Simulation summary

| Formula | Symmetry | System | Theory | Cell volume per atom [A^3/atom] | measured |
|---|---|---|---|---|---|
| orthorhombic Ruddlesden–Popper Ni3La4O10 | Cmce, orthorhombic | - | r²SCAN | 12 | volume = 12.16 Å³/atom (diffraction) |
| monoclinic Sn2Sr3Se5 | C2/m, monoclinic | - | r2SCAN+rVV10 | 29 | - |
| orthorhombic Co3CaO6 | Cmcm, orthorhombic | - | r²SCAN | 11 | - |
| orthorhombic InCuSe2 | Cmmm, orthorhombic | - | r2SCAN+rVV10 | 25 | InCuSe2 (I-42d): volume = 24.26 Å³/atom (diffraction) |
| triclinic BiGe7O15F | P1, triclinic | spin polarization neglected | HSE06 | 17 | - |
| monoclinic MgF2 | P2/m, monoclinic | - | r2SCAN+rVV10 | 11 | MgF2 (P42/mnm): volume = 10.73 Å³/atom (diffraction) |
| orthorhombic SnBaN2 | P2_12_12_1, orthorhombic | - | r2SCAN+rVV10 | 18 | - |
| orthorhombic Hf2Al5Sc14N12 | Pmma, orthorhombic | - | r²SCAN | 13 | - |